DFT results

Within r2SCAN+rVV10 with HSE06 band edges, cubic Li2O(111) on a rhombohedral Cs2O(0001) substrate is found to have a barrier height for holes going from Li2O to Cs2O of -2.53 eV and a barrier height for electrons going from Cs2O to Li2O of 1.87 eV.
Within r2SCAN+rVV10, cubic BaF2(111) on a monoclinic PbTi3O7(100) substrate, fit 2 is found to have a work of interfacial separation of 0.604 J m-2, a minimum interfacial distance of 1.95 Å and an interfacial dipole shift of 0.246 eV.
InAs(110) contacted by Ru2Si was studied in r2SCAN with HSE06 band edges (remark: this method failed a lab check: a barrier's change between two contacts on one III–V crystal; this method failed a lab check: a barrier's change between two nitrides or other such compounds on Si or Ge), where its electron Schottky barrier equals -0.640 eV and its hole Schottky barrier equals 0.889 eV.
Within r²SCAN, MnTi3N4 (space group Pm-3m) is found to have a bulk modulus B of 266 GPa.
F-43m CdS(110) on F-43m AlAs(110) was studied in r2SCAN+rVV10, where its work of interfacial separation equals 1.68 J m-2, its minimum interfacial distance equals 2.30 Å and its interfacial dipole shift equals -0.120 eV.
Within r²SCAN, the Na7CuTa4Sb4O24(100) surface (space group P-4) (remark: may be polar) is found to have a surface energy per unit area of 1.3 J m-2.
the InAs1−xPx (x = 0.5)/InP heterojunction on InP(001) was studied in HSE06 + spin-orbit coupling, where its barrier height for electrons going from InAs0.5P0.5 to InP equals 0.232 eV, its barrier height for holes going from InAs0.5P0.5 to InP equals 0.318 eV, its calculated band gap E_g of InAs0.5P0.5 equals 0.834 eV and its calculated band gap E_g of InP equals 1.38 eV.
hexagonal C(0001) on a hexagonal ScB2(10-11) substrate was studied in r2SCAN+rVV10, where its work of interfacial separation equals 0.474 J m-2, its minimum interfacial distance equals 2.99 Å and its contact potential difference Φ(C) − Φ(ScB2) equals 0.621 eV.
Within r2SCAN+rVV10, hexagonal ThNi2(10-11) on a cubic SrO(100) substrate (remark: this method failed a lab check: work of separation) is found to have a work of interfacial separation of 0.963 J m-2.
Within r²SCAN, Hf2IrZn (space group Fm-3m) is found to have a magnetic moment per atom of 0.0 μB per atom.
Within r2SCAN+rVV10 with HSE06 band edges, cubic CaO(100) on an orthorhombic Sr3SiO(001) substrate is found to have a barrier height for holes going from CaO to Sr3SiO of -3.93 eV and a barrier height for electrons going from Sr3SiO to CaO of 0.702 eV.
DyZrP2 (space group R-3m) was studied in r²SCAN, where its energy liberated by reaction with solid Al equals 0.13 eV per Al atom and its weight gain in the first step of aluminum uptake equals 27.4 %.
Within r2SCAN+rVV10 with HSE06 band edges, hexagonal MoSe2(0001) on a trigonal Ba5Ta4O15(0001) substrate is found to have a barrier height for holes going from MoSe2 to Ba5Ta4O15 of 0.765 eV and a barrier height for electrons going from Ba5Ta4O15 to MoSe2 of -2.18 eV.
cubic CaS(100) covered by cubic TbAs(100), fit 2 was studied in r2SCAN+rVV10 with HSE06 band edges (remark: this method failed a lab check: a barrier's change between two metals on one substrate; 4f levels left out), where its electron Schottky barrier equals 1.60 eV and its hole Schottky barrier equals 1.80 eV.
Within r2SCAN+rVV10, R-3m Bi4Se3(0001) on Pnma MoO3(100) is found to have a minimum interfacial distance of 2.97 Å and an interfacial dipole shift of -2.05 eV.
monoclinic YNbO4(010) covered by cubic Ag(110) was studied in r2SCAN+rVV10 with HSE06 band edges (remark: this method failed a lab check: a barrier's change between two metals on one substrate), where its electron Schottky barrier equals 0.644 eV and its hole Schottky barrier equals 4.54 eV.
Within r²SCAN, X2-Y2SiO5 (space group C2/c) is found to have an E_form of -3.7 eV atom⁻¹. Experiment gives it a formation enthalpy of -2868 kJ/mol (high-temperature drop solution calorimetry).
Fm-3m NbC(100) on R-3 BaSnF6(10-10) was studied in r2SCAN+rVV10 with HSE06 band edges (remark: this method failed a lab check: a barrier's change between two metals on one substrate), where its electron Schottky barrier equals 0.916 eV and its hole Schottky barrier equals 6.84 eV.
cubic ScF3(110) on a hexagonal InGaO3(11-20) substrate was studied in r2SCAN+rVV10 with HSE06 band edges, where its barrier height for holes going from ScF3 to InGaO3 equals -2.70 eV and its barrier height for electrons going from InGaO3 to ScF3 equals 2.79 eV.
Al on Ge(110) was studied in r²SCAN, where its interface energy equals 0.852 J m-2.
Within r2SCAN+rVV10 with HSE06 band edges, hexagonal BeO(10-10) on a cubic InP(100) substrate is found to have a barrier height for holes going from BeO to InP of -3.51 eV and a barrier height for electrons going from InP to BeO of 4.70 eV.
tetragonal CuMnAs(110) on a hexagonal AlN(0001)A substrate was studied in r2SCAN+rVV10, where its minimum interfacial distance equals 1.87 Å and its interfacial dipole shift equals -0.491 eV.
P42/mnm GeO2(100) on F-43m SiC(100), fit 2 was studied in r2SCAN+rVV10, where its minimum interfacial distance equals 1.63 Å and its interfacial dipole shift equals -0.932 eV.
Within r2SCAN+rVV10, cubic KF(100) on a tetragonal MgSiAs2(001) substrate is found to have a work of interfacial separation of 0.136 J m-2, a minimum interfacial distance of 3.06 Å and an interfacial dipole shift of -0.270 eV.